1. Zn5SSe2Te2 (R3m): Stillinger-Weber (force field) (remark: without LO-TO splitting) ω_max(Γ) 417 1/cm
2. Mg3SSe2 (P3m1): PET-MAD-S 1.6+D3(BJ) (machine-learned potential) (remark: without LO-TO splitting) ω_max(Γ) 374 1/cm
3. Hf2GeO6 (P-3m1): MACE-MPA-0 (machine-learned potential) (remark: without LO-TO splitting) ω_max(Γ) 594 1/cm
4. HfSiO4 (Cmmm), on the lattice of TiSiO4: PBE (remark: without LO-TO splitting) ω_max(Γ) 955 1/cm [expt.: unstrained HfSiO4 (I41/amd): highest zone-centre phonon 1018 cm⁻¹ (Raman spectroscopy)]
5. In2PN (P-4m2): PBE (remark: without LO-TO splitting) ω_max(Γ) 416 1/cm
6. Zn6SeS2Te3 (P31m), -0.8% biaxial strain in the (0001) plane: PBEsol (remark: without LO-TO splitting) ω_max(Γ) 304 1/cm
7. Ga2Al2P3As (Pm): PBEsol (remark: without LO-TO splitting) ω_max(Γ) 430 1/cm
8. rhombohedral KAsF6, +1.5% uniaxial strain along [11-20]: PBE (remark: without LO-TO splitting) ω_max(Γ) 641 1/cm [expt.: unstrained KAsF6 (R-3): highest zone-centre phonon 703 cm⁻¹ (powder, infrared absorption)]
9. praseodymium nitride PrN (Fm-3m), +1% biaxial strain in the (001) plane, other dimensions held: SevenNet-0 (machine-learned potential) (remark: without LO-TO splitting) ω_max(Γ) 173 1/cm
10. barium silver antimonide Ba2AgSb (Fm-3m): AM05 (remark: without LO-TO splitting) ω_max(Γ) 94 1/cm
11. CaZn2NSb (Pmmm): PBEsol (remark: without LO-TO splitting) ω_max(Γ) 384 1/cm
12. potassium bismuth hafnium oxide KBiHf2O6 (P4/mmm): MACE-MPA-0 (machine-learned potential) (remark: without LO-TO splitting) ω_max(Γ) 772 1/cm
13. Cd2SSe (P-4m2), -2% uniaxial strain along [100]: PBEsol+D3 (remark: without LO-TO splitting) ω_max(Γ) 272 1/cm
14. Sr-Au compound SrAu2 (P6/mmm), -1.5% biaxial strain in the (0001) plane: PBE (remark: without LO-TO splitting) ω_max(Γ) 127 1/cm
15. Lu-Co-Ag compound LuCo3Ag2 (P6/mmm): PET-OMat-S (machine-learned potential) (remark: without LO-TO splitting) ω_max(Γ) 262 1/cm
16. Zn2STe (R3m), +0.75% uniaxial strain along [0001]: PBE (remark: without LO-TO splitting) ω_max(Γ) 279 1/cm
17. tin silicide SnSi3 (Fmm2), +3% uniaxial strain along [001], other dimensions held: LDA (remark: without LO-TO splitting) ω_max(Γ) 465 1/cm
18. stannite Cu2CdSnS4 (I-42m): PBEsol (remark: without LO-TO splitting) ω_max(Γ) 338 1/cm
19. lead gallium zirconium oxide PbGa2ZrO6 (R32): MACE-MPA-0 (machine-learned potential) (remark: without LO-TO splitting) ω_max(Γ) 674 1/cm
20. CoNi5O6 (P-3m1): PET-OMat-S (machine-learned potential) (remark: without LO-TO splitting) ω_max(Γ) 536 1/cm
21. potassium palladium chloride K2PdCl4 (P4/mmm), -0.75% biaxial strain in the (001) plane: rev-vdW-DF2 (remark: without LO-TO splitting) ω_max(Γ) 324 1/cm [expt.: unstrained K2PdCl4 (P4/mmm): highest zone-centre phonon 336 cm⁻¹ (vibrational spectroscopy)]
22. CuPbSTe (R3m): LDA (remark: without LO-TO splitting) ω_max(Γ) 334 1/cm
23. TaSi4C5 (R3m): PET-OMat-S (machine-learned potential) (remark: without LO-TO splitting) ω_max(Γ) 852 1/cm
24. diamond (C), +2% biaxial strain in the (001) plane, other dimensions held: PBE+D3(BJ) (remark: without LO-TO splitting) ω_max(Γ) 1265 1/cm [expt.: unstrained C (diamond, Fd-3m): highest zone-centre phonon 1332 cm⁻¹ (single crystal, Raman)]
25. gadolinium manganese antimonide GdMn2Sb2 (P-3m1): MACE-MPA-0 (machine-learned potential) (remark: without LO-TO splitting) ω_max(Γ) 171 1/cm
26. Ga2PSb (P-4m2), +1% biaxial strain in the (001) plane: PET-MAD-S 1.6 (machine-learned potential) (remark: without LO-TO splitting) ω_max(Γ) 319 1/cm
27. indium aluminum nitride InAl2N3 (P3m1): PBEsol (remark: without LO-TO splitting) ω_max(Γ) 779 1/cm
28. B3 AlP, on the lattice of GaP: PBEsol (remark: without LO-TO splitting) ω_max(Γ) 444 1/cm [expt.: unstrained AlP (F-43m): zone-centre TO phonon 54.6 meV (300 K)]
29. YAu2Cd (Fm-3m): PBEsol (remark: without LO-TO splitting) ω_max(Γ) 160 1/cm
30. NaCrP2S7 (C2): PET-OMat-S (machine-learned potential) (remark: without LO-TO splitting) ω_max(Γ) 567 1/cm
31. Ta-W compound TaW (Cmmm), -1.2% biaxial strain in the (001) plane: EAM (force field) (remark: without LO-TO splitting) ω_max(Γ) 198 1/cm
32. HfSSe (P-3m1), at 4 GPa: PET-OMat-S+D3(BJ) (machine-learned potential) (remark: without LO-TO splitting) ω_max(Γ) 336 1/cm